Computed values

Q: What does DFT (r2SCAN) give for NiSi2P3 (space group Cm, monoclinic)?
A: The formation energy is -0.30 eV per atom.

Q: What does DFT (r2SCAN) give for BaGe3 (space group P63/mmc, hexagonal)?
A: The formation energy is -0.39 eV per atom.

Q: What does r2SCAN+rVV10 give for CdI2 (space group R-3m, rhombohedral)?
A: The lowest optical vibration at Γ is 9 cm⁻¹, the highest vibration at Γ, with the longitudinal shift is 150 cm⁻¹ and the least principal static permittivity is 5.27.

Q: What does DFT (r2SCAN) give for Li2CaN2 (space group I4/mmm, tetragonal)?
A: The volume is 9.6 Å³ per atom.

Task: estimate the HSE06+D3 result for ordered PbTe0.5Se0.5 (space group R-3m, rhombohedral).
Answer: calculated band gap 0.80 eV
In the lab, PbTe0.5Se0.5 (alloy, Fm-3m) shows a band gap of 0.3 eV (300 K, optical gap).

Task: estimate the r2SCAN+rVV10 result for LiInGe2Se4 (space group C2/m, monoclinic).
Answer: static dielectric constant 134.9

Q: What does r2SCAN+rVV10 give for Tl2Po2O5 (space group I-4m2, tetragonal) (remark: without LO-TO splitting)?
A: The highest zone-center phonon frequency is 649 cm⁻¹.

Q: What does r2SCAN+rVV10 give for KAuSe2 (space group P4/mbm, tetragonal)?
A: The density is 6.09 g/cm³, the energy above competing phases is -54 meV/atom and the cohesive energy is 3.22 eV/atom.

Task: estimate the r2SCAN+rVV10 result for K3AgSe2 (space group R-3c).
Answer: density 3.09 g/cm³, energy above competing phases 7 meV/atom and cohesive energy 2.93 eV/atom

Task: estimate the at 0 K, the Pockels tensor result for LiAuAs2I8 (space group P-1, triclinic).
Answer: largest clamped Pockels coefficient r 0.00 pm/V, clamped n³r over the permittivity along the field in the best direction 0.00 pm/V and largest clamped n³r 0.00 pm/V

Task: estimate the DFT (r2SCAN) result for Li2CdZnF6 (space group R-3, rhombohedral).
Answer: net magnetic moment 0.00 μB per atom

Task: estimate the DFT (r2SCAN) result for Mg2Pd (space group P-62m).
Answer: formation energy -0.48 eV per atom